DFT results

We ran HSE12 on the (001) surface plane of In2SnO5 (indium tin oxide) (space group Cmcm) (15.7 Å film) and found that its computed smallest direct gap is 3.415 eV.

We ran HSE06 hybrid DFT on the (010) surface of Si (space group P21/m) (11.5 Å film, hydrogen-capped) and found that its computed smallest direct gap is 2.095 eV and its surface formation energy with respect to the bulk and H2 molecules is 0.062 J m⁻². As measured, bulk Si (phase not stated) has a smallest direct gap of 3.4 eV (4.2 K, at the Γ point).

When the (10-10) surface plane of CaAuSb (calcium gold antimonide) (space group P6_3mc) (16.1 Å film) is calculated with HSE06 hybrid DFT, the computed smallest direct gap is 0.450 eV.

When the (11-20) surface plane of Al3B2As5 (space group R3m) (7.5 Å film) is calculated with HSE06 hybrid DFT, the computed smallest direct gap is 1.657 eV.

We ran HISS on Ca3InN3 (calcium indium nitride) (space group Cmcm) and found that its computed smallest direct gap is 1.443 eV.

We ran HSE06 hybrid DFT on Cs2SrPb2Se4 (space group C2/m) and found that its computed smallest direct gap is 1.734 eV.

We ran HSE06+D3 on an isolated sheet of ordered Hf0.75Ti0.25S2 (space group R-3m) (2 layers) and found that its computed smallest direct gap is 1.492 eV.

When a sheet of Ca2PbBr6 (space group C2/m) (1 layer) is calculated with HSE06+D3, the computed smallest direct gap is 4.637 eV.

When ordered Sn0.5Ge0.5Se (space group P2_1/m) is calculated with HSE06 hybrid DFT, the computed smallest direct gap is 1.356 eV.

When a sheet of Ga2SeS (space group R3m) (1 layer) is calculated with r2SCAN+D3(BJ), the computed smallest direct gap is 2.884 eV.

When K2SrZn2S4 (space group C2/m) is calculated with r2SCAN meta-GGA, the computed smallest direct gap is 2.735 eV.

We ran HSE06 hybrid DFT on the (110) surface plane of BaScTe3 (barium scandium telluride) (space group C2/m) (11.0 Å film) and found that its computed smallest direct gap is 1.857 eV.

When Ca2PdH4 (space group I4/mmm) is calculated with MGGAC, the computed smallest direct gap is 0.829 eV.

We ran HSE06 hybrid DFT on an isolated sheet of 14H-PbI2 (1 layer) and found that its computed smallest direct gap is 3.657 eV. Experimentally, PbI2 (R-3m) has a band gap of 2.8 eV (film, 2 layers, scanning tunnelling spectroscopy).

We ran TASK on the (010) surface of K2PdS2 (space group Cmc21) (11.5 Å film) and found that its computed smallest direct gap is 1.091 eV.

When HgZn4STe4 (space group Imm2) is calculated with DFT-LDA, the computed smallest direct gap is 0.580 eV.

When the (100) surface plane of Pb4CdTe5 (lead cadmium telluride) (space group C2/m) (11.6 Å film) is calculated with HSE06 hybrid DFT, the computed smallest direct gap is 1.024 eV.

We ran HSE06 hybrid DFT on a slab model of the (11-20) surface of Rb2YScS4 (rubidium yttrium scandium sulfide) (about 8 Å thick) and found that its computed smallest direct gap is 3.286 eV.

When the (001) surface of Li2O (space group P42/mnm) (18.4 Å film) is calculated with HSE06 hybrid DFT, the computed smallest direct gap is 4.493 eV.

When the (110) surface plane of K2Li2SnTe4 (potassium lithium tin telluride) (space group Fmm2) (4.3 Å film) is calculated with r2SCAN meta-GGA, the computed smallest direct gap is 1.906 eV.

When the (100) surface of KLi2F3 (space group I4/mmm) (9.4 Å film) is calculated with N12-SX, the computed smallest direct gap is 7.685 eV.

When Sr4PbSe5 (space group I4/m) is calculated with HISS+SOC, the computed smallest direct gap is 2.384 eV.

When the (100) surface plane of Cd2SnGeP4 (space group I-4) (5.8 Å film) is calculated with HSE06 hybrid DFT, the computed smallest direct gap is 1.591 eV.

When a slab model of the (10-10) surface of MgCd2S3 (magnesium cadmium sulfide) (about 10 Å thick ({211} on the underlying cubic axes)) is calculated with DFT (PBEsol), the computed smallest direct gap is 0.636 eV.